Within r2SCAN-L, WAs2 in C2/m is found to have an average DOS within approximately ±0.4 eV of the Fermi level of 0.407 states/eV per atom.
Within r2SCAN meta-GGA, ordered Al0.5In0.5GaO3 in P3_1 is found to have an electron effective mass m* of 0.36 m_0.
In experiments on Sc6TeO12 (R-3), a = 9.245, c = 8.734 Å (rhombohedral, 298 K, powder XRD). Within HSE06 hybrid DFT, Sc6TeO12 in R-3 is found to have a unit-cell edge length a of 9.245 Å and a cell parameter along the c axis of 8.721 Å.
the Ce2Cu2Mg(100) surface in P4/mbm (t_film = 3.9 Å) was studied in r2SCAN+SOC, where its magnetic moment per atom equals 0.52 μB/atom.
Within r2SCAN meta-GGA, F(O) (next to 1 Fe and 1 Mn) in FeMnO7Sr3 in I4mm (1 in every 28 substituted) (remark: doubtful) is found to have a spin polarization near the Fermi level of 45.69 % and a cell spin magnetic moment of 28.38 μB.
Within HSE06 hybrid DFT, CoAsO4 in Imma is found to have a theoretical width of the largest electronic gap close to E_F of 4.216 eV and a theoretical HOMO-LUMO gap of 4.216 eV.
Within PET-OMAD-S (machine-learned potential), a neutral Nb vacancy (site 1 of 2) in Nb4ZnAlC2 in P-6m2 (32-atom cell, from the pure elements) is found to have an E_form of 4.06 eV.
Within HSE06 hybrid DFT, the AgBa5Zn4(110) surface in P4/mmm (t_film = 8.5 Å) is found to have an average DOS within approximately ±0.2 eV of the Fermi level of 0.802 states/eV per atom.
the SrZn3(11-20) surface in R-3m (t_film = 6.5 Å) was studied in MACE-MPA-0 (machine-learned potential), where its surface formation energy equals 0.72 J m⁻².
HfNbTe8Zr2 in P-1 was studied in MS-PBEl, where its average DOS within approximately ±0.4 eV of the Fermi level equals 0.433 states/eV per atom.
Ca(i)^0 in alpha-B2CaH8 in Fddd (44-atom cell, chemical potentials of the pure elements) was studied in HSE06 hybrid DFT (remark: doubtful: it includes the strain energy of another functional's geometry), where its E_form equals 2.08 eV.
Within DFT-LDA, Ir2RhPt12 in I4/m is found to have an average DOS within approximately ±0.4 eV of the Fermi level of 1.487 states/eV per atom.